Calculated properties

Formula & Symmetry & Functional & Remark & Result & lab value \\
\hline
pseudobrookite-type MgTi2O5 & - & vdW-DF3-opt2 & - & volume 11 A^3/atom & volume = 11.37 Å³/atom (diffraction) \\
rhombohedral NiS & - & DFT-LDA & - & magnetic moment per atom 0.0 μB/atom & - \\
Cs2HgSe2 & Pbam & HSE06 hybrid DFT & - & formation enthalpy -1.0 eV/atom & - \\
tetragonal BiOI & P4/nmm & r²SCANh & - & lattice parameter along the a axis 3.993 angstrom; lattice parameter c 9.604 angstrom & a = 3.996 Å (powder) \\
magnesiochromite (MgCr2O4) & - & HSE06+D3 & - & lattice parameter along the a axis 8.267 angstrom & a = 8.312 Å (spinel, 298 K) \\
half-Heusler HfPdSn & F-43m & PET-OMat (a learned potential that was trained on PBE), at its own relaxed structure and not DFT's & - & volume 21 A^3/atom & volume = 20.83 Å³/atom (diffraction) \\
CeN & Fm-3m & SCAN & - & spin magnetic moment of Ce 0.56 μ_B & - \\
Cs3Bi2I6Cl3 & P-3m1 & r²SCANh & - & volume 43 A^3/atom & - \\
Fe2As & P4/nmm & revTPSS & - & lattice parameter along the a axis 3.513 angstrom; lattice parameter c 5.955 angstrom & a = 3.63, c = 5.98 Å (C38) \\
Ti2CS & P63/mmc & HSEsol & - & polycrystalline shear modulus G 156 GPa; E_iso 375 GPa; Poisson coefficient ν in the isotropic approximation 0.204; elastic tensor component C11 385 GPa; elastic tensor component C12 119 GPa; elastic tensor component C13 119 GPa & shear modulus = 125 GPa (211 MAX phase), Young's modulus = 293 GPa (polycrystal, sound velocity), Poisson's ratio = 0.16 (ultrasonic pulse-echo sound velocities) \\
PbTaSe2 & P-6m2 & OFR2 & - & magnetic moment per atom 0.0 μB/atom & - \\
CaMn2O4 & Pbcm & revPBE & in its own antiferromagnetic order & magnetic moment per atom 0.0 μB/atom & - \\
xenotime YPO4 & I41/amd & B3LYP & without LO-TO splitting & top zone-centre optical mode 1046 cm⁻¹ & highest zone-centre phonon = 1058 cm⁻¹ (Raman) \\
Ba2GdNbO6 & I4/m & BLYP & - & volume 16 A^3/atom & volume = 15.33 Å³/atom (diffraction) \\
Ti5Si3 & P63/mcm & r²SCAN-L & - & spin magnetic moment of Ti 0.00 μ_B & - \\
D024 HfPd3 & P63/mmc & DFT (PBEsol) & - & lattice parameter along the a axis 5.584 angstrom; lattice parameter c 9.154 angstrom & a = 5.606, c = 9.211 Å (TiNi3 type) \\